[DFT-r2SCAN] FeGa2Te4 in P-42m, tetragonal (remark: not the ground state): lattice constant a = 5.917 Å, lattice constant c = 6.144 Å, density = 5.447 g/cm³, mean distance to the nearest neighbour = 2.636 Å, shortest distance from Ga to its first shell of neighbours = 2.648 Å, longest distance from Ga to its first shell of neighbours = 2.648 Å
[DFT-r2SCAN] VCrPt4 in Pmmm, orthorhombic (remark: doubtful): lattice constant a = 2.770 Å, lattice constant b = 3.768 Å, lattice constant c = 8.397 Å, density = 16.73 g/cm³, mean distance to the nearest neighbour = 2.696 Å, shortest distance from Pt to its first shell of neighbours = 2.681 Å
[DFT-r2SCAN] InSnSb in P63mc, hexagonal, under uniaxial strain of -1.2% in the [0001] direction: lattice constant a = 4.326 Å, lattice constant c = 11.04 Å, density = 6.594 g/cm³, mean distance to the nearest neighbour = 3.045 Å, shortest distance from In to its first shell of neighbours = 3.123 Å, longest distance from In to its first shell of neighbours = 3.183 Å
[DFT-r2SCAN] Nb5In in P4/mmm, tetragonal: lattice constant a = 3.416 Å, lattice constant c = 9.555 Å, density = 8.627 g/cm³, mean distance to the nearest neighbour = 2.857 Å, shortest distance from In to its first shell of neighbours = 2.955 Å, longest distance from In to its first shell of neighbours = 3.416 Å
[DFT-HSE06] Ag2CdGeS4 in I-4, tetragonal, +1.5% equibiaxial strain in (001): lattice constant a = 5.907 Å, lattice constant c = 10.78 Å, density = 4.670 g/cm³, mean distance to the nearest neighbour = 2.363 Å, shortest distance from Ag to its first shell of neighbours = 2.561 Å, longest distance from Ag to its first shell of neighbours = 2.636 Å; vs experiment: unstrained Ag2CdGeS4 (orthorhombic, Pmn2_1, Pmn21): density 4.8334 g/cm³ (X-ray density)
[DFT-r2SCAN] rock-salt CaO in Fm-3m: lattice constant a = 4.809 Å, density = 3.349 g/cm³, mean distance to the nearest neighbour = 2.405 Å, shortest distance from Ca to another atom = 2.405 Å; vs experiment: a = 4.817 Å (293 K, diffraction), density 3.32 g/cm³ (theoretical density)
[DFT-r2SCAN] cubic Laves phase TaCr2, under uniaxial strain of -2% in the [111] direction: lattice constant a = 6.880 Å, density = 11.63 g/cm³, mean distance to the nearest neighbour = 2.546 Å, shortest distance from Ta to its first shell of neighbours = 2.816 Å, longest distance from Ta to its first shell of neighbours = 2.994 Å, mean transverse strain = 0.694 %; vs experiment: unstrained TaCr2 (C14, P63/mmc): density 11.2 g/cm³; unstrained TaCr2 (MgCu2 type (C15), Fd-3m): a = 6.961 Å (low-temperature form, X-ray diffraction)
[DFT-r2SCAN] GaAl3N3P in Amm2, orthorhombic: lattice constant a = 3.293 Å, lattice constant b = 6.698 Å, lattice constant c = 9.238 Å, density = 3.646 g/cm³, mean distance to the nearest neighbour = 1.983 Å, shortest distance from N to its first shell of neighbours = 1.937 Å
[DFT-r2SCAN] NaLi2BrI2 in I4/mmm, tetragonal, at 3 GPa: lattice constant a = 4.076 Å, lattice constant c = 17.52 Å, density = 4.229 g/cm³, mean distance to the nearest neighbour = 2.814 Å, shortest distance from I to its first shell of neighbours = 2.892 Å, longest distance from I to its first shell of neighbours = 3.042 Å
[DFT-r2SCAN] LaSi2NbO8 in I-4m2, tetragonal: lattice constant a = 6.897 Å, lattice constant c = 5.990 Å, density = 4.848 g/cm³, mean distance to the nearest neighbour = 1.740 Å
[DFT-r2SCAN] Ba5In in P4/mmm, tetragonal: lattice constant a = 4.355 Å, lattice constant c = 18.13 Å, density = 3.871 g/cm³, mean distance to the nearest neighbour = 4.000 Å, mean distance from In to its 8 nearest neighbours = 3.644 Å
[DFT-r2SCAN] TiSiC2 in Pmn21, orthorhombic: lattice constant a = 3.175 Å, lattice constant b = 6.584 Å, lattice constant c = 4.471 Å, density = 3.552 g/cm³, mean distance to the nearest neighbour = 1.927 Å